Simulation summary

Crystal; Space group; System; Functional; Remark; Result; experimental value
Zr3SiC; Pm-3m; -; GGA-PBEsol; -; lowest optical phonon at the zone centre (negative if imaginary) 67.30 cm⁻¹; -
WRu2Si; P4/mmm; -; DFT-LDA; -; elastic Debye temperature 487.4 K; -
CaOBr; C2/m; -; DD-RSH-CAM; -; calculated band gap 6.60 eV; -
Fr2SbIBr4; I4mm; -; HSE; -; bulk modulus 7 GPa; -
LiRuAs; P-62m; -; PBEsol+DMFT; -; "largest lasting moment of a d shell in the paramagnet 0.043 μB; largest instantaneous moment of a d shell 1.446 μB; mass enhancement of the quasiparticles 1.153"; -
Zr4PtCu; Cmmm; -; EAM (force field); doubtful: it relaxed to a cell whose proportions differ from the given one's by over 8%; "shear modulus (Hill average) 32.25 GPa; Young's modulus (Hill average) 88.72 GPa; Poisson's ratio (Hill average) 0.375; longitudinal speed of sound in a polycrystal 4.302 km/s; transverse speed of sound in a polycrystal 1.921 km/s; elastic Debye temperature 238.8 K"; -
YAlSi; P4/nmm; -; N12; -; volume 18.7 Å³/atom; YAlSi (Cmcm): volume = 19.57 Å³/atom (diffraction)
MgHfF6; C2/m; -; SevenNet-0 (machine-learned potential); "doubtful; without LO-TO splitting"; highest zone-center phonon 657 cm-1; -
Ga3Sb3Te4Se2; P-1; on the lattice of Ga3Bi3Te4Se2; r²SCAN; -; lowest optical phonon at the zone centre (negative if imaginary) -71.08 cm⁻¹; -
Zr4InB2S; P-6m2; -; r²SCAN; -; formation energy -0.97 eV/atom; -
LaAu2Cd; Fm-3m; -; HSE; -; calculated band gap 0.00 eV; -
K2InBiCl6; R3; -; GGA-PBEsol; -; volume 33.1 Å³/atom; -
Sc2MnRu2Sn; P-3m1; -; r²SCAN; without LO-TO splitting; highest zone-center phonon 264 cm-1; -
NbCo5; P-62m; -; r²SCAN; "doubtful; without LO-TO splitting"; highest zone-center phonon 245 cm-1; -
CsRbTe; F-43m; -; GGA-PBEsol; -; volume 53.7 Å³/atom; -
MgCdS2; P-4m2; -3.6% biaxial strain in the (001) plane; r²SCAN; -; strain normal to the (001) plane 5.052 %; -